DFT results

Crystal; Symmetry; Case; Method; Remark; Result; experiment
Zr3STe5; P3m1, No. 156; Se substituting for Te (site 4 of 5), 1 of 20 replaced; PBE+D3(BJ); -; substitution energy -0.65 eV; -
Fe2SeTe; P-6m2, No. 187; (11-20) face, film thickness 3.9 Å; PBEsol; -; vacuum work function 4.45 eV; -
ruthenium ditelluride; Pa-3, No. 205; neutral Ru vacancy, supercell of 24 atoms; optB86b-vdW; -; "net spin magnetisation per cell 0.001 μ_B; maximum spin magnetic moment on a single atom 0.000 μ_B"; -
Al2NP; P3m1, No. 156; -; PBEsol; -; theoretical band-gap energy 0.00 eV; -
LiAgTa2Te6; C2/m, No. 12; neutral Te vacancy (next to 2 Ag, 3 Ta and 7 Te), 30-atom supercell, referenced to the pure elements; PET-OMat-S (machine-learned potential); -; defect formation energy 0.77 eV; -
W5Mo2; Fmmm, No. 69; (100) face, film thickness 6.3 Å; r²SCAN; doubtful: the cells may differ in a second way, such as a distortion that only some of them made, so their differences needn't come from the stated change; γ_surf 3.94 J/m²; -
TaInS2; P-6m2, No. 187; (11-20) face, film thickness 6.7 Å; PBEsol; doubtful; electronic density of states near the Fermi level (within about 0.2 eV) 0.360 states/eV per atom; -
zirconium nitride; P6_3/mmc, No. 194; -; PBEsol; -; "a-axis lattice constant 3.165 Å; c-axis lattice parameter 5.441 Å"; -
SnGeS2Se2; C2/m, No. 12; -; PET-MAD-S 1.6+D3(BJ) (machine-learned potential); -; frequency of the lowest Γ-point optical mode (negative values denote imaginary frequencies) 81.09 cm^-1; -
IrPtPd2Si4; Pm, No. 6; -; PET-MAD-S 1.6 (machine-learned potential); -; "G_Hill 82.67 GPa; Hill-averaged Young's modulus 212.2 GPa; Hill-averaged Poisson ratio 0.283"; -
Hf2ZrS2Se2Te2; C2; -; r2SCAN+D3(BJ); -; formation energy per atom -1.47 eV atom⁻¹; -
TiCuAl2; Imm2, No. 44; (100) face, film thickness 6.8 Å; PET-OMat-S (machine-learned potential); -; γ_surf 1.47 J/m²; -
SnSiO4; Cmmm, No. 65; -; rigid-ion Morse (force field); -; "G_Hill 118.3 GPa; Hill-averaged Young's modulus 308.1 GPa"; -
RuNi7Si4; C2/m; -; PBE; doubtful: it includes the strain energy of another functional's geometry; formation energy per atom -0.47 eV atom⁻¹; -
Co3NiCu2; C2/m, No. 12; (100) face, film thickness 8.3 Å; LDA; -; total magnetic moment per atom 0.86 Bohr magnetons per atom; -
monoclinic hafnium oxide; P2_1/c, No. 14; -; r²SCAN; -; cell volume per atom 11.5 Å^3/atom; volume = 11.53 Å³/atom (diffraction)
InSb3Te6; Cm; sheet, 1 layer; PET-OMat-S (machine-learned potential); doubtful: it includes the strain energy of another functional's geometry; formation energy per atom -0.15 eV atom⁻¹; -
rutile magnesium fluoride; -; (100) face, film thickness 9.4 Å; PBE; -; electron affinity χ 3.14 eV; -
BaMoS4; I41/a; (001) surface, 4.1 Å film; PBEsol; -; electron affinity χ 4.19 eV; -
BiSbSe3; -; As substituting for Se (next to 3 Sb) in a sheet, 1 in 21; PBEsol; doubtful: the moment doesn't fit the electron count, so bands are partly filled on this k-mesh; "net spin magnetisation per cell 0.861 μ_B; maximum spin magnetic moment on a single atom 0.060 μ_B"; -
Si2GeC; P3m1, No. 156; -; PBE; -; theoretical band-gap energy 0.00 eV; -
4H-tin disulfide; P6_3mc, No. 186; two-dimensional (2D) nanosheet, 2-layer stack; LDA; -; ionization potential 6.82 eV; SnS2 (P-3m1): ionisation energy = 6.44 eV (single crystal, 300 K, slight surface contamination, possible band bending, XPS)
tantalum pentoxide; Cmmm, No. 65; neutral O vacancy (site 2 of 3), Ta-rich chemical potentials, 28 atoms per supercell, biaxial ε∥ = -1% in (001); LDA; doubtful: it includes the strain energy of another functional's geometry; defect formation energy 2.08 eV; -
Ga6AsN5; P31m, No. 157; -; PET-MAD-S 1.6 (machine-learned potential); -; cell volume per atom 12.9 Å^3/atom; -
WMoSeTe3; Pm, No. 6; -; PBEsol; -; me* 0.53 mₑ; -
ZrTaNb2N4; P3m1, No. 156; (11-20) face, film thickness 7.5 Å; PBEsol; -; γ_surf 2.83 J/m²; -
B2 LiHg; -; -; r²SCAN; -; electronic density of states near the Fermi level (within about 0.4 eV) 0.300 states/eV per atom; -
lead selenide; I4/mmm, No. 139; neutral Se vacancy, Se-rich chemical potentials, 32 atoms per supercell, biaxial ε∥ = +1% in (001); SCAN; doubtful: it includes the strain energy of another functional's geometry; defect formation energy 2.45 eV; -
TiNbO4; P-42_1m, No. 113; (100) face, film thickness 7.2 Å; r²SCAN; doubtful; electronic density of states near the Fermi level (within about 0.2 eV) 0.237 states/eV per atom; -
wurtzite boron nitride; -; (10-10) face, film thickness 6.6 Å; PBE; -; theoretical minimum direct energy gap 4.625 eV; BN (hexagonal layered, P63/mmc): smallest direct gap = 6.36 eV (film, 300 K, photocurrent excitation spectroscopy)
CoCuO4; Cmmm; (100) surface, 12.1 Å film; PBEsol; -; total magnetic moment per atom 0.24 Bohr magnetons per atom; -
GeSe2; Fdd2; (100) surface, 9.8 Å film; HSE06@PBE; -; electron affinity χ 4.06 eV; -